DFT results

crystal & symmetry & case & method & remark & result & observed \\
\hline
AgCsF3 & I4/mcm, #140 & - & r2SCAN+rVV10 & - & computed band gap 0.00 eV & - \\
Pd2W3 & I4/mmm, #139 & - & PBEsol & - & density of states within about 0.2 eV of the Fermi level 0.744 states/eV per atom & - \\
ordered Cd0.25Hg0.75S & P-43m, #215 & +3% (110) biaxial strain, out-of-plane dimension fixed & MACE-MPA-0+D3(BJ) (machine-learned potential) & - & energy relative to the unstrained cell 16.86 meV/atom; mean in-plane stress, positive in tension 3.249 GPa & - \\
Ni7Mn & Fm-3m, #225 & at 4 gigapascals & OFR2 & - & density of states within about 0.2 eV of the Fermi level 1.035 states/eV per atom; spin polarisation near the Fermi level -60.44 %; largest spin moment on one atom 3.316 μB & - \\
C18H22Al2O4Se2 & P-1, #2 & at 1 gigapascals & HSE06+D3 & - & volume 10.2 Å³/atom & C18H22Al2O4Se2 (P-1) at ambient pressure: volume = 11.39 Å³/atom (163 K, diffraction) \\
Li3SeH & Pm-3m & -0.5% biaxial strain in the (111) plane & LDA & - & volume 11.2 Å³/atom & - \\
Ta4HfC3N & Cm, #8 & -0.5% strain applied along the [100] axis & r2SCAN & - & reflectance at 589 nm 58.95 %; refractive index at 589 nm 3.292; extinction coefficient at 589 nm 3.695; refractive index at 193 nm 2.131; extinction coefficient at 193 nm 1.819 & - \\
Pb4Fe3O8Cl & P4/mmm & at 3 GPa & BEEF-vdW & - & volume 14.6 Å³/atom & Pb4Fe3O8Cl (P4mm) at ambient pressure: volume = 14.70 Å³/atom (diffraction) \\
O3-RhNaO2 & - & - & CHGNet 0.3.0 (machine-learned potential) & - & volume 11.2 Å³/atom & volume = 10.75 Å³/atom (diffraction) \\
Co5Sc4Mg & P4/mmm, #123 & constrained to the MgV4Co5 lattice & LAK & doubtful & density of states within about 0.2 eV of the Fermi level 0.259 states/eV per atom & - \\
Bi4Pt4Ti3 & I-42m, #121 & ε_biax = +2% in the (100) plane & PBEsol & - & volume 22.8 Å³/atom & - \\
MgCa5Se6 & P-62m, #189 & - & vdW-DF-cx & - & volume 30.5 Å³/atom & - \\
AlCuSTe & Pmm2, #25 & - & HSE06 & - & volume 22.7 Å³/atom & - \\
Cu4IrTi & F-43m, #216 & ε_biax = +1.2% in the (001) plane & HISS & - & density of states within about 0.2 eV of the Fermi level 0.636 states/eV per atom; energy relative to the unstrained cell 3.425 meV/atom; mean in-plane stress, positive in tension 3.558 GPa & - \\
SnIn2F6 & C2/m, #12 & - & r2SCAN & - & hole mass (harmonic mean over directions) 1.013 m_e; median energy of the optical transitions 5.170 eV & - \\
K5H4F & R-3m, #166 & - & DD-r2SCANH & - & computed band gap 6.36 eV & - \\
InAlLa2O6 & R-3, #148 & - & HSE12s & - & onset of strong absorption (10 per μm) 6.556 eV; reflectance at 589 nm 11.25 %; refractive index at 589 nm 2.009; extinction coefficient at 589 nm 0.000; refractive index at 193 nm 2.749; extinction coefficient at 193 nm 0.042 & - \\
Mg6SSe4Te & P3m1, #156 & - & PBEsol & - & electron effective mass 0.20 m_e & - \\
ScInAl2N4 & C2/m & - & PET-OMat-S (machine-learned potential) & - & formation energy -0.95 eV/atom & - \\
BiCsSSe & R3m, #160 & ε_biax = -1.6% in the (0001) plane & r2SCAN & - & computed band gap 1.64 eV & - \\
Bi2Ba5O2 & P4/mmm, #123 & - & SCAN & - & computed band gap 0.38 eV & - \\
CdPb4Te5 & I4/mmm, #139 & ε_biax = -1% in the (001) plane & PBEsol & - & computed smallest direct gap 0.807 eV & - \\
PdMo & Pmma, #51 & ε_biax = +3% in the (100) plane & OFR2 & - & density of states within about 0.2 eV of the Fermi level 0.846 states/eV per atom; mean Fermi velocity 3.453 10⁵ m/s & - \\
IrGe4 & P3121, #152 & ε_biax = -4.5% in the (0001) plane & PET-OMat-S (machine-learned potential) & - & energy relative to the unstrained cell 54.05 meV/atom; mean in-plane stress, positive in tension -11.17 GPa & - \\
CaBa2B6O12 & R-3, #148 & - & r2SCANh & - & onset of strong absorption (10 per μm) 7.961 eV; reflectance at 589 nm 6.115 %; refractive index at 589 nm 1.657; extinction coefficient at 589 nm 0.000; refractive index at 193 nm 1.865; extinction coefficient at 193 nm 0.000 & - \\
Ni5Sn & P-62m, #189 & - & r2SCAN & doubtful & lowest optical phonon at the zone centre (negative if imaginary) -160.2 cm⁻¹ & - \\
ZnCdSr2O2Te2 & P3m1, #156 & - & MACE-MPA-0 (machine-learned potential) & - & formation energy -1.65 eV/atom & - \\
C2As2F12N2Te4 & P21/c, #14 & at 1 gigapascals & LDA & doubtful & hole mass (harmonic mean over directions) 3.171 m_e & - \\
AgSb2Br12 & P-1, #2 & - & r2SCAN+D3(BJ) & - & volume 30.7 Å³/atom & - \\
C3I3N3 & R-3c, #167 & at 3 gigapascals & HSE06+D3 & - & electron effective mass 0.89 m_e & - \\
PbSi3CGe3 & P3m1, #156 & - & HSE06 & - & computed band gap 0.00 eV & - \\
C3H5Sb3O8 & Cmc21 & - & rVV10 & - & density 4.146 g/cm³; mean distance to the nearest neighbour 1.540 Å; lattice constant a 16.88 Å; lattice constant b 8.745 Å; mean distance from the Sb site to its 2 nearest neighbours 2.010 Å & - \\